Computed values

* Au2 Mo1 Pt2 [P-3m1, #164], ε_[1-100] = -1%, uniaxial: SCAN DOS within ~0.2 eV of EF 0.792 states/eV per atom
* Mg2 Se3 Te1 Zn2 [C2, #5]: MACE-MPA-0 (machine-learned potential) GH 19.58 GPa, Young's modulus (Voigt–Reuss–Hill average) 51.57 GPa, polycrystalline Poisson's ratio ν (Hill average) 0.317, longitudinal acoustic velocity (polycrystalline average) 4.180 km s⁻¹, transverse sound velocity vt of the polycrystalline aggregate 2.163 km s⁻¹, elastic Debye temperature θD 240.3 K
* ordered AlAs0.8Sb0.2 [R3m, #160]: r²SCAN+D3(BJ) E_form -0.5 eV per atom
* W4Si3Ge5 [Imm2], at 15 GPa: r²SCAN+SOC volume 14 Å³/atom
* Al1 Ga1 I8 Li2 [C2, #5], ε_[001] = +0.75%, uniaxial: r2SCAN meta-GGA maximum distance from Li to its first-shell neighbors 2.794 Å, average Poisson strain -0.172 %
* Ir1 Rh2 Zn1 [I4/mmm, #139]: r2SCAN meta-GGA basal-plane ρe-ph at 300 K 8.849 μΩ-cm, 300 K lattice-scattering resistivity along c 14.61 μΩ-cm, λe-ph 0.208, mean free path of electrons at 300 K 11.61 nm
* P2 Ta1 V1 [Imm2, #44], using the VMoP2 cell parameters: r2SCAN meta-GGA (remark: doubtful) electron-phonon resistivity at 300 K 22 μΩ-cm
* Br1 I1 In2 S2 [Cm, #8]: SCAN+rVV10 (remark: doubtful) directional harmonic mean hole mass ⟨1/mh*⟩⁻¹ 0.743 mₑ
* Ag2VPO6 [C2/m]: r2SCAN meta-GGA average high-frequency dielectric constant 4.594, orientationally averaged refractive index in the long-wavelength limit 2.143
* Ag1 Al1 Se2 [P3m1, #156], (0001)-plane biaxial strain: -1.5%: HSE06 hybrid DFT computed band gap Eg 1.8 eV; vs expt.: unstrained Ag1 Al1 Se2 (chalcopyrite, I-42d): band gap 2.55 eV
* Al4 As2 In1 P3 [I-4m2, #119]: HSE06 hybrid DFT (remark: doubtful) directional harmonic mean hole mass ⟨1/mh*⟩⁻¹ 0.325 mₑ
* Cl4 Fr2 I2 Mn1 [I4/mmm, #139], (001)-plane biaxial strain: +0.5%: DFT (PBEsol) magnetization M 0.3 μ_B/atom
* Hf1 S1 Se3 Ti1 [P3m1, #156]: LDA (VWN) DOS within ~0.2 eV of EF 0.180 states/eV per atom
* RbAgF2 [R-3m]: mTASK me* 1.42 mₑ
* Ge1 Hf1 O4 [Cmmm, #65], (001)-plane biaxial strain: +1%: r2SCAN meta-GGA E_strained − E_unstrained 2.537 meV atom⁻¹, avg. in-plane stress (+ = tension) 4.049 GPa
* Cd4 Mn1 Se2 Te3 [Imm2, #44]: BEEF-vdW (remark: not the ground state) E_form -0.5 eV per atom
* Br2 Cs2 I4 Mn1 Sr1 [I4/mmm, #139]: MACE-MPA-0 (machine-learned potential) highest Γ-point phonon frequency of the simulation cell 189.2 cm-1
* Ag4 Al1 In3 Sc4 [Imm2, #44]: HSE06 hybrid DFT computed band gap Eg 0.0 eV
* LaSc2AlN4 [Pmmm], on the lattice of YSc2AlN4: rev-vdW-DF2 DOS within ~0.2 eV of EF 0.153 states/eV per atom
* ordered Zr0.5Ti0.5S2 [P-3m1, #164], -2.25% equibiaxial strain in (0001), other strain components zero: rev-vdW-DF2 E_strained − E_unstrained 11.48 meV atom⁻¹, avg. in-plane stress (+ = tension) -4.087 GPa
* NaPt2Se3 [R-3m]: DFT (PBEsol) me* 0.28 mₑ
* As2 Ga3 In3 Sb4 [P3m1, #156]: SevenNet-l3i5 (machine-learned potential) lowest optical phonon frequency at Γ (imaginary shown as negative) 21.43 cm-1
* Ti [P6/mmm], +2.4% uniaxial strain along [1-100]: r2SCAN meta-GGA average Fermi velocity 2.071 10⁵ m/s, E_strained − E_unstrained 5.329 meV atom⁻¹, σ (uniaxial, tension positive) 4.152 GPa
* Ga2 Ge1 O6 Zn1 [P-3m1, #164]: r²SCAN+D3(BJ)-ATM (remark: doubtful: the gap is so narrow that the bands may be crossed or inverted) computed smallest direct gap 0.130 eV
* Cs4 Mg2 Si1 Sn1 [Amm2, #38]: r2SCAN meta-GGA computed smallest direct gap 0.546 eV
* Al2 Bi1 La1 O6 [R3, #146]: DFT (PBEsol) elastic stiffness coefficient c13 76.31 GPa, elastic stiffness coefficient c33 322.5 GPa, elastic stiffness coefficient c44 98.62 GPa, polycrystalline Poisson's ratio ν (Hill average) 0.245, longitudinal acoustic velocity (polycrystalline average) 6.409 km s⁻¹, transverse sound velocity vt of the polycrystalline aggregate 3.726 km s⁻¹
* Ba2ZrSnO6 [Fm-3m]: PET-MAD-S 1.6 (machine-learned potential) volume 14 Å³/atom
* BaPd2Al [Pmmn]: r2SCAN meta-GGA E_form -0.8 eV per atom
* NaICl2 [P63/mmc]: HSE06 hybrid DFT (remark: doubtful: it includes the strain energy of another functional's geometry) E_form -1.1 eV per atom
* Nb8Pd [I4/mmm]: DFT (PBEsol) volume 17 Å³/atom
* Nb1 Si6 Ti1 V1 [Fmm2, #42]: HSE06 hybrid DFT E_form -0.4 eV per atom
* Pb3O4 [Pbam]: SevenNet-0 (machine-learned potential) (remark: without LO-TO splitting) ω_max(Γ) 514 cm-1; vs expt.: Pb3O4 (minium, P42/mbc): highest zone-centre phonon 548 cm⁻¹ (powder, 295 K, micro-Raman)